Q: What does TASK give for USbSe [P4/nmm]?
A: The magnetic moment is 0.94 μB per atom.
Experiment gives it a saturation moment per atom of 0.56 μB (5 K, spontaneous moment from easy-axis magnetisation).

Task: estimate the PBEsol+SOC result for ZrTa2SiC4 [P3m1].
Answer: density of states within about 0.2 eV of the Fermi level 0.581 states/eV per atom

Q: What does SevenNet-0 (machine-learned potential) give for Nb3CoNi2Si3 [P3m1]?
A: The elastic constant C11 is 165.4 GPa, the elastic constant C12 is 119.0 GPa, the elastic constant C13 is 128.9 GPa, the elastic constant C33 is 199.6 GPa and the elastic constant C44 is -67.48 GPa.

Task: estimate the DFT (r2SCAN) result for La4GaSnGe4 (lanthanum gallium tin germanide) [P4/m].
Answer: density 6.623 g/cm³, mean distance to the nearest neighbour 2.865 Å, lattice constant a 7.623 Å, lattice constant c 4.464 Å and mean distance from the Ga site to its 4 nearest neighbours 3.011 Å

Q: What does DFT (PBEsol) give for Mg4HgSe5 (magnesium mercury selenide) [I4/mmm]?
A: The volume is 21.0 Å³ per atom.

Q: What does DFT (r2SCAN) give for YSc3AlN5 [Imm2]?
A: The formation energy is -1.88 eV per atom.

Task: estimate the DFT (PBEsol) result for Bi2S3 (bismuth sulfide) [P31c].
Answer: calculated smallest direct gap 0.460 eV
In experiments on Bi2S3 (Pnma), the smallest direct gap is 1.7 eV (electrodeposited film).

Task: estimate the r2SCAN+D3(BJ) result for hcp Kr (at 1.5 gigapascals).
Answer: shear modulus (Hill average) 5.46 GPa, Young's modulus (Hill average) 14.22 GPa, elastic constant C11 19.92 GPa, elastic constant C12 9.52 GPa and elastic constant C13 6.62 GPa

Task: estimate the CHGNet 0.3.0 (machine-learned potential) result for the Mg-Hf-Ti-Ni compound MgHf4TiNi6 [Imm2] (biaxial ε∥ = -1%, (001) plane).
Answer: energy relative to the unstrained cell 1.066 meV/atom and mean in-plane stress, positive in tension -1.050 GPa

Task: estimate the PET-OMat-S (machine-learned potential) result for Li3NbO4 [I-42m].
Answer: elastic constant C44 45.34 GPa, Poisson's ratio (Hill average) 0.261, longitudinal speed of sound in a polycrystal 5.782 km/s, transverse speed of sound in a polycrystal 3.289 km/s and elastic Debye temperature 477.7 K

Task: estimate the RPA@r2SCAN result for ScO2 [C2/m].
Answer: formation energy -3.15 eV per atom

Q: What does DFT-LDA give for In2Ga3P4Sb [Cm] (+1.2% uniaxial strain along [010])?
A: The calculated smallest direct gap is 0.568 eV.

Q: What does HSE12 give for La3CP [Cmcm]?
A: The calculated band gap is 0.00 eV.

Task: estimate the DFT (r2SCAN) result for the Ti-Mn-Co compound Ti5Mn4Co [P4/mmm] (remark: doubtful: it includes the strain energy of another functional's geometry).
Answer: formation energy -0.13 eV per atom

Q: What does OFR2 give for L10 FePt [P4/mmm] (at 8 gigapascals)?
A: The magnetic moment is 1.61 μB per atom.
As measured, FePt (P4/mmm) at ambient pressure has a net moment of 1.7 μB/atom.

Task: estimate the DFT (r2SCAN) result for Cd4ZnSTeSe3 [C2] (+1.6% [010] uniaxial strain).
Answer: calculated smallest direct gap 1.004 eV

Task: estimate the DFT (r2SCAN) result for Ni2AgSn [Ama2] (at 2 GPa).
Answer: lattice constant a 4.391 Å, lattice constant b 9.676 Å, lattice constant c 5.397 Å, density 9.963 g/cm³, mean distance to the nearest neighbour 2.590 Å and shortest distance from Sn to its first shell of neighbours 2.585 Å

Task: estimate the r2SCAN+rVV10 result for HfTiTe4 (hafnium titanium telluride) [Imma] (remark: doubtful: it includes the strain energy of another functional's geometry).
Answer: formation energy -0.87 eV per atom

Task: estimate the DFT (r2SCAN) result for ZrNbC2 (zirconium niobium carbide) [P4/mmm].
Answer: density of states within about 0.2 eV of the Fermi level 0.298 states/eV per atom and mean Fermi velocity 7.152 10⁵ m/s

Task: estimate the hybrid DFT (HSE06) result for Mg4SiGeO8 [F-43m].
Answer: calculated smallest direct gap 5.997 eV

Task: estimate the DFT (r2SCAN) result for the Ru-Al compound RuAl2 [I4/mmm] (-1% [110] uniaxial strain).
Answer: reflectance at 589 nm 43.34 %, refractive index at 589 nm 4.659, extinction coefficient at 589 nm 0.932, refractive index at 193 nm 2.299 and extinction coefficient at 193 nm 2.449

Q: What does hybrid DFT (HSE06) give for K2NiPbO4 (potassium nickel lead oxide) [P2/m] (alternating spin-up and spin-down (010) planes)?
A: The largest spin moment on one atom is 1.750 μB.

Task: estimate the SCAN+rVV10 result for the Y-Mn-Ga compound YMn2Ga2 [I4/mmm] (remark: not the ground state).
Answer: calculated band gap 0.00 eV

Task: estimate the hybrid DFT (HSE06) result for Ba2BiCl (barium bismuth chloride) [R-3m].
Answer: calculated smallest direct gap 1.548 eV, shear modulus (Hill average) 10.74 GPa, Young's modulus (Hill average) 27.29 GPa, elastic constant C11 40.64 GPa, elastic constant C12 16.76 GPa and elastic constant C13 13.73 GPa